[WC] Lu2SbBi (R-3m): theoretical electronic band gap = 0.00 eV
[r2SCAN meta-GGA] TaSbS5 (I4mm, No. 107): DOS within ~0.2 eV of EF = 0.426 states/eV per atom
[PET-OMAD-S (machine-learned potential)] NaSnP (P63mc, No. 186): B0 = 30 GPa
[DFT (PBE)] MgZn2-type ScFe2, -3% biaxial (10-10) strain at constant perpendicular cell length: total magnetic moment per atom = 0.68 μ_B/atom [measured: unstrained ScFe2 (P63/mmc): net moment 0.967 μB/atom (at 4.2 K, by magnetometry)]
[r2SCAN+D3(BJ)] GeSiSb2Cl2 (Pmm2) (remark: doubtful): DOS within ~0.2 eV of EF = 0.358 states/eV per atom
[SevenNet-0+D3(BJ) (machine-learned potential)] MgSnN2 (magnesium tin nitride) (R3m, No. 160): V/N = 14.1 A^3/atom
[HSE06@PBE] Ga2AlN3 (Imm2, No. 44): theoretical direct band gap = 3.808 eV [measured: Ga2AlN3 (alloy, P63mc): band gap 4.09 eV (film, photoluminescence peak)]
[DFT (PBE)] Sc3In2N5 (R-3m), -0.75% biaxial strain in the (0001) plane: lattice parameter a = 3.239 Å, c lattice constant = 39.48 Å, calculated density = 6.034 g/cm³, mean nearest-neighbour (NN) spacing = 2.268 Å, d_min(Sc–first shell) = 2.247 Å, d_max from Sc to its first coordination shell = 2.278 Å
[PBE+D3(BJ)] ZnSe (zinc monoselenide) (P63/mmc, No. 194): formation energy = -0.41 eV atom⁻¹ [measured: ZnSe (F-43m): formation enthalpy -163 kJ/mol (298 K)]
[PET-OMat-S (machine-learned potential)] Ti3TaAl8 (Imm2), -1% biaxial strain in the (010) plane: energy difference ΔE with respect to the unstrained lattice = 2.082 meV per atom, average of the two in-plane principal stresses (tension taken as positive) = -2.084 GPa
[DFT (PBE)] Sc2AlN3 (Immm) (remark: doubtful): average electron effective mass = 0.32 m0
[revPBE] NiMn2Zn (P4/mmm, No. 123): lowest ω_opt(Γ) (< 0 if imaginary) = 50.15 cm^-1
[DFT (PBEsol)] antifluorite diberyllium carbide, +2.4% biaxial (110) strain at constant perpendicular cell length: ε(0) = 16.0
[SCAN] CuScO2 (P4/mmm): V/N = 10.4 A^3/atom [measured: CuScO2 (P63/mmc): volume 12.78 Å³/atom (200 K, diffraction)]
[DFT (PBEsol)] ordered PbSe0.5Te0.5 (P-4m2, No. 115): V/N = 42.6 A^3/atom
[HSE06@PBE] Ba2InTaO6 (barium indium tantalate) (P4/mmm, No. 123), (110) in-plane biaxial strain of -1%: theoretical direct band gap = 3.766 eV
[MACE-MPA-0 (machine-learned potential)] LaFePS (P4/nmm, No. 129): Voigt–Reuss–Hill shear modulus = 40.18 GPa, isotropic Young's modulus in the Voigt–Reuss–Hill (VRH) scheme = 107.9 GPa, elastic modulus C11 = 172.7 GPa, elastic modulus C12 = 45.28 GPa, elastic modulus C13 = 109.8 GPa, elastic modulus C33 = 198.6 GPa
[DFT (PBEsol)] VCoSi (F-43m, No. 216), (001) in-plane biaxial strain of +3%: energy difference ΔE with respect to the unstrained lattice = 25.81 meV per atom, average of the two in-plane principal stresses (tension taken as positive) = 10.36 GPa
[r2SCAN meta-GGA] WSSe, nanosheet (remark: doubtful): ionization potential = 5.98 eV
[EAM (force field)] CoNi2Cu (C2/m, No. 12), (001) in-plane biaxial strain of -1%: V/N = 11.1 A^3/atom
[rev-vdW-DF2] In2AlPAs2 (Imm2, No. 44), +1.5% shear, axes [010] and [001] (remark: doubtful: the gap is so narrow that the bands may be inverted): orientationally averaged effective hole mass (harmonic average) = 0.066 m0
[GFN1-xTB (tight binding)] Ti4CN3 (Pmmm, No. 47), (010) in-plane biaxial strain of -2%: V/N = 9.1 A^3/atom
[r2SCAN meta-GGA] ScAlN2 (P-6m2), on the lattice of InAlN2: theoretical direct band gap = 1.911 eV
[DFT (PBE)] Zr3Si3N8 (R3, No. 146), uniaxial strain ε = +0.5% along [0001]: average lateral strain = -0.147 %